{"compound": "CaSnO3", "system": "(110) film, about 12 Å thick (on the ordered crystal's own axes)", "method": "HISS", "CBM depth below vacuum [eV]": 3.38}
{"compound": "La6CoZn2", "space_group": "No. 189", "system": "Au_Zn, substitution level 1/6", "method": "HSE", "N(E) within ~0.4 eV of EF [states/eV per atom]": 0.969}
{"compound": "CoCrS2Br2", "space_group": "No. 11", "method": "rev-vdW-DF2", "largest single-site spin moment (m_max) [μB]": 2.828}
{"compound": "ordered PbS0.5Se0.5", "space_group": "No. 129", "system": "(110) slab, film thickness 12.3 Å", "method": "r²SCAN", "theoretical direct band gap [eV]": 1.650, "measured": "bulk PbS0.5Se0.5 (alloy, Fm-3m): band gap = 0.33 eV (300 K)"}
{"compound": "HfMoGe", "space_group": "No. 62", "system": "(001) slab, film thickness 4.1 Å", "method": "r²SCAN", "WF [eV]": 4.43}
{"compound": "FeCo5", "space_group": "No. 123", "system": "(110) slab, film thickness 6.9 Å", "method": "r²SCAN", "WF [eV]": 4.43}
{"compound": "Ge3Se2Te", "space_group": "P21/m", "system": "(010) surface, 6.1 Å film", "method": "GGA-PBEsol", "average nearest-neighbor distance [Å]": 2.531, "slab thickness between the outermost nuclei [Å]": 4.051, "shortest interatomic distance d_min [Å]": 2.322}
{"compound": "Hg2Zn8S2Te5Se3", "space_group": "C2", "method": "PET-MAD-S 1.6 (machine-learned potential)", "volume [Å³ per atom]": 26.1}
{"compound": "HfWTi2O8", "space_group": "No. 65", "system": "(010) slab, film thickness 10.0 Å", "method": "HISS", "theoretical band gap Eg [eV]": 0.00}
{"compound": "Cu2Sn2As2PSb", "space_group": "No. 1", "method": "HSE", "remark": "doubtful: it includes the strain energy of another functional's geometry", "ΔH_mix relative to Cu2Sn2P3Sb (C2) and Cu2Sn2As3Sb (C2) [meV per atom]": -1.231}
{"compound": "HfZrMo", "system": "(100) surface slab, around 8 angstroms thick, outermost zirconium swapped out for niobium", "method": "DFT-LDA", "WF [eV]": 3.35}
{"compound": "corundum-type titanium(III) oxide", "system": "H_O, doped with 16.7% hydrogen", "method": "HSE", "N(E) within ~0.4 eV of EF [states/eV per atom]": 0.267}